1. CuSO4 in Pnma: LAK (remark: in its own antiferromagnetic order) net moment 0.0 μB per atom
2. hexagonal CdSe: PET-MAD (a learned potential that was trained on r2SCAN), at its own relaxed structure and not DFT's energy of formation -0.8 eV per atom [measured: formation enthalpy = -140 kJ/mol (298 K, thermochemical tables)]
3. K4Nb6O17 in Pna21: r²SCAN highest phonon at Γ with LO-TO splitting 937 cm⁻¹
4. Ti5Si3 in P63/mcm: SCAN isotropic shear modulus 99.9 GPa, isotropic Young's modulus 245 GPa, isotropic Poisson's ratio 0.225, elastic constant C11 299 GPa, elastic constant C12 118 GPa, elastic constant C13 56.7 GPa [measured: shear modulus = 96 GPa (single crystal, Hill average of elastic constants measured by resonance), Young's modulus = 225 GPa (Mn5Si3 type), Poisson's ratio = 0.22 (hexagonal D88 (Mn5Si3 type), single crystal, derived from measured single-crystal elastic constants), C11 = 285 GPa (hexagonal Ti5Si3, 298 K), C12 = 106 GPa (single crystal, rectangular parallelepiped resonance), C13 = 53 GPa]